Calculated properties

Calculations on BLi2S4Y [I-42m] with HSE06 yield a calculated direct band gap of 2.43 eV.
With r²SCAN+U, we obtain for CrF3O3W [R3] a calculated direct band gap of 2.94 eV.
With HSE06, we obtain for CuF4K [C2/m] a calculated direct band gap of 4.27 eV.
With r²SCAN0, we obtain for CsBrO3 [R3m] a calculated direct band gap of 6.85 eV, a crystallographic density Dx of 4.36 g/cm3 and an energy relative to competing phases of 230 meV per atom.
Calculations on C2CaNi [P1] with PBE yield a calculated direct band gap of 0.29 eV.
Calculations on BaFO2Sc [P4/mmm] with HSE06 yield a calculated direct band gap of 5.25 eV.
Calculations on thallium tetrafluoroborate [F-43m] with HSE06 yield a calculated direct band gap of 7.34 eV.
With BEEF-vdW, we obtain for O3ReSr [Imma] a calculated direct band gap of 1.06 eV.
With HSE06, we obtain for lithium thioantimonate [Pmn2_1] a calculated direct band gap of 3.42 eV.
Calculations on HgRb2S4Si [I-42m] with r2SCAN yield a calculated direct band gap of 2.65 eV.
With HSE06, we obtain for Ba5Cl2H8 [R3m] a calculated direct band gap of 2.55 eV.
In the lab, WS2 (P63/mmc) shows a smallest direct gap of 1.97 eV (spectroscopic ellipsometry). Calculations on tungstenite (tungsten disulfide) [P6_3/mmc] with HSE06 yield a calculated direct band gap of 2.24 eV.
With HSE06, we obtain for CuLuPbSe3 [Cmcm] a calculated direct band gap of 2.16 eV.
Calculations on B2O6TaTl [Ama2] with HSE06 yield a calculated direct band gap of 5.23 eV.
Calculations on BaCuScSe3 [Cmcm] with HSE06 yield a calculated direct band gap of 1.75 eV.
Experiment gives NaF (NaCl structure, Fm-3m) a band gap of 11.6 eV. Experiment gives NaF (cubic, Fm-3m) a density of 2.79 g/cm³ (single crystal, 298 K). Calculations on sodium fluoride [P6_3/mmc] with HSE06 yield a calculated direct band gap of 8.35 eV and a crystallographic density Dx of 2.79 g/cm3.
Calculations on Br5HfI2Mo [Pc] with r²SCAN+U+rVV10 yield a calculated direct band gap of 2.69 eV.
Calculations on LiRbTe4Y2 [R-3m] with HSE06 yield a calculated direct band gap of 2.88 eV.
Calculations on BiLa3S6 [P2_1/m] with HSE06 yield a calculated direct band gap of 1.79 eV.
With HSE06+D3, we obtain for Cl3Li4NbSe2 [P-6m2] a calculated direct band gap of 1.87 eV.
Calculations on cubic ytterbium(II) fluoride with HSE06 yield a calculated direct band gap of 2.02 eV.
With r²SCANh, we obtain for FLa2N5Ta2 [Cm] a calculated direct band gap of 2.10 eV, a crystallographic density Dx of 8.93 g/cm3 and an energy relative to competing phases of -23 meV per atom.
With PBE+U, we obtain for ilmenite-type CoMnO3 a calculated direct band gap of 1.28 eV.
Calculations on F6FeLiMn [P321] with r²SCAN+U yield a calculated direct band gap of 2.08 eV.
With PBE, we obtain for scheelite-type strontium chromate a calculated direct band gap of 2.44 eV.
Calculations on MgNaP [P6_3/mmc] with HSE06 yield a calculated direct band gap of 1.95 eV.
Calculations on AgCd2Se4Tl [Cm] with HSE06 yield a calculated direct band gap of 0.09 eV.
Calculations on CdCl6Mn2 [Pnnm] with r²SCAN+U yield a calculated direct band gap of 3.72 eV.
Calculations on KHg(CN)2I [Cmcm] with r²SCAN+rVV10 yield a calculated direct band gap of 3.04 eV.
When LiGaS2 (orthorhombic Pna21) is measured, the band gap is 4.15 eV (single crystal, optical absorption). With HSE06, we obtain for lithium thiogallate [I-42d] a calculated direct band gap of 4.27 eV.
In experiments on KSb (P21/c), the band gap is 0.9 eV. With HSE06, we obtain for KSb [P21/c] a calculated direct band gap of 1.21 eV.
Calculations on Cs2PtH2 [P63/mmc] with HSEsol yield a calculated direct band gap of 2.97 eV and a crystallographic density Dx of 6.20 g/cm3.